DFT results

Within DFT (PBE), La4RhNi6Sb6 (No. 229) is found to have a net magnetization of 0.00 Bohr magnetons per atom. Within rVV10, Ge2In2O5 (No. 164) is found to have an electron effective mass m* of 0.16 mₑ. Within HSE06 hybrid DFT, LaSc2LuO6 (R3) (on the lattice of LaSc2BiO6) is found to have a theoretical VBM–CBM gap of 5.75 eV. Ta2TiC3 (Immm) (-1.5% biaxial strain in the (010) plane, other dimensions held) was studied in SevenNet-0 (machine-learned potential), where its strain-induced change in total energy equals 11.30 meV per atom and its ⟨σ∥⟩ (tension positive) equals -11.60 GPa. Within PBE+U, NaV6Au2O12 (No. 147) is found to have a maximum atom-resolved spin moment of 1.670 Bohr magnetons. hcp Ir (No. 194) (-1% biaxial strain in the (0001) plane) was studied in DFT (PBEsol) (remark: without LO-TO splitting), where its highest phonon wavenumber at q = 0 (without LO–TO splitting) equals 203 cm⁻¹. CoPd2NiGe4 (Pm) (+0.75% uniaxial strain along [001]) was studied in AM05, where its near-Fermi-level density of states (DOS, window half-width ≈ 0.2 eV) equals 0.311 states/eV per atom. WPtPd (No. 44) (-3.6% biaxial strain in the (001) plane) was studied in DFT (PBE), where its near-Fermi-level density of states (DOS, window half-width ≈ 0.2 eV) equals 0.528 states/eV per atom and its Fermi velocity averaged over the Fermi surface equals 5.271 10⁵ m/s. Sc3B4N7 (No. 8) (at 2 GPa) was studied in vdW-DF-C09, where its hole eff. mass (directional harmonic avg.) equals 0.936 mₑ. orthorhombic FeS2 (+0.8% uniaxial strain along [001]) was studied in PET-MAD-S 1.6+D3(BJ) (machine-learned potential), where its volume equals 13.3 Å3/atom. When unstrained FeS2 (Pnnm) is measured, the volume is 13.61 Å³/atom (diffraction). AlB2-type VB2 (No. 191) was studied in DFT (PBEsol), where its near-Fermi-level density of states (DOS, window half-width ≈ 0.2 eV) equals 0.391 states/eV per atom and its Fermi velocity averaged over the Fermi surface equals 5.065 10⁵ m/s. Nb2W3C2N3 (P-6m2) (+2% biaxial strain in the (0001) plane) was studied in DFT (PBE), where its near-Fermi-level density of states (DOS, window half-width ≈ 0.2 eV) equals 0.273 states/eV per atom, its strain-induced change in total energy equals 19.48 meV per atom and its ⟨σ∥⟩ (tension positive) equals 14.13 GPa. Within DFT (PBE), Ni4Hg3Sn3 (No. 10) (-0.75% biaxial strain in the (001) plane) is found to have a volume of 18.4 Å3/atom. Within vdW-DF-cx, WMn (No. 65) (+3.38% shear strain between [100] and [001]) is found to have a DOS at EF of 0.845 states/eV per atom, a Fermi velocity averaged over the Fermi surface of 4.463 10⁵ m/s, a spin polarization near the Fermi level of 40.81 %, a maximum atom-resolved spin moment of 1.415 Bohr magnetons, a strain-induced change in total energy of 6.254 meV per atom and a stress in shear of 4.369 GPa. Within SCAN, ordered Sc0.8Ga0.2N (No. 166) (on the lattice of Sc4InN5) is found to have an electron effective mass m* of 0.37 mₑ. Mg2CdO3 (No. 71) (-3% biaxial strain in the (001) plane) was studied in DFT (PBEsol), where its length of lattice vector a equals 2.993 angstrom, its unit-cell edge length b equals 4.314 angstrom, its c-axis length equals 9.582 angstrom, its density equals 5.611 g/cc, its nearest-neighbor distance averaged over all atoms equals 2.082 angstrom and its shortest bond length from Cd to its first coordination sphere equals 2.157 angstrom.